1. ordered Cd0.2Zn0.8O [C2/m], using the MgZn4O5 cell parameters: DFT-HSE06 mean distance to the nearest neighbour 2.067 Å, mean distance from the Cd site to its 6 nearest neighbours 2.234 Å
2. Cl6Cs2InK [R-3]: MS2 (remark: doubtful: it includes the strain energy of another functional's geometry) energy of mixing from K3InCl6 and Cs3InCl6 in the R-3 structure -26.50 meV/atom
3. In3VZr2 [R-3m]: DFT-PBEsol energy of formation -0.10 eV/atom
4. CaO [P63/mmc], +0.75% biaxial strain parallel to (0001): DFT-PBEsol energy relative to the unstrained cell 1.276 meV/atom, mean in-plane stress, positive in tension 1.998 GPa
5. ordered Si0.5Ge0.5 [P-3m1]: DFT-PBEsol volume 21.3 Å³/atom
6. Al3CuNi2 [Cmmm]: r²SCAN+rVV10 energy of formation -0.54 eV/atom
7. AgAuBi6Sn4 [P1]: DFT (LDA) (remark: doubtful: it includes the strain energy of another functional's geometry) energy of mixing from AgSn2Bi3 and AuSn2Bi3 in the Cc structure 0.225 meV/atom
8. C3NbSiW [P3m1], +0.8% biaxial strain parallel to (10-10): DFT-r2SCAN lowest optical phonon at the zone centre (negative if imaginary) 90.03 cm⁻¹
9. brownmillerite In2O5Sr2, uniaxially strained by +2% along [001], zero transverse strain: DFT-HSE06 calculated smallest direct gap 2.315 eV
10. anatase O2Ti, +1.5% [100]/[001] shear strain: AM05 calculated band gap 2.06 eV; vs lab value: unstrained O2Ti (anatase, I41/amd): band gap = 3.2 eV (bulk value)
11. BaBi2CaZn [Cmc21], (001) plane strained biaxially by +1.5%, remaining dimensions unchanged: PET-OMAD-S+D3(BJ) (machine-learned potential) lowest optical phonon at the zone centre (negative if imaginary) 39.55 cm⁻¹
12. Ni3Sn [P63/mmc], -2.4% uniaxial strain along [1-100]: MACE-MPA-0 (machine-learned potential) energy relative to the unstrained cell 4.226 meV/atom, uniaxial stress, positive in tension -4.421 GPa
13. NbO4Y [C2/m]: HISS volume 15.0 Å³/atom; vs lab value: NbO4Y (C2/c): volume = 12.22 Å³/atom (diffraction)
14. InLuO7Si2 [C2]: AM05 calculated band gap 3.55 eV
15. Au4BNi2Ti2 [I4/mmm]: HISS calculated band gap 0.00 eV
16. C3Cd3Se [P-6m2]: DFT (LDA) energy of formation 0.88 eV/atom
17. AgAl2LiSe3Te [P1]: DFT-r2SCAN mean electron mass 0.22 m_e
18. BGaNP [Pmc21], uniaxially strained by -3.6% along [100], zero transverse strain: evGW0@r²SCAN calculated smallest direct gap 1.668 eV
19. ordered Cd0.375Hg0.625S0.75Se0.25 [P3m1]: HISS calculated band gap 0.78 eV
20. 1T-Te2V, (0001) plane strained biaxially by -4.5%, remaining dimensions unchanged: PBEsol+DMFT largest lasting moment of a d shell in the paramagnet 0.797 μB, largest instantaneous moment of a d shell 2.082 μB, mass enhancement of the quasiparticles 1.750
21. AsGa [P4/nmm]: rev-vdW-DF2 density of states within about 0.2 eV of the Fermi level 0.258 states/eV per atom, mean Fermi velocity 4.569 10⁵ m/s
22. Co2NiTi [P4/mmm]: DFT-PBEsol volume 11.2 Å³/atom
23. ordered Sn0.6Si0.4 [I41/amd]: DFT-HSE06 shear modulus (Hill average) 37.16 GPa, Young's modulus (Hill average) 92.22 GPa, elastic constant C11 114.9 GPa, elastic constant C12 21.31 GPa, elastic constant C13 40.78 GPa, elastic constant C33 98.57 GPa
24. Cd2Pt [Fm-3m]: SCAN density of states within about 0.2 eV of the Fermi level 0.289 states/eV per atom, mean Fermi velocity 10.92 10⁵ m/s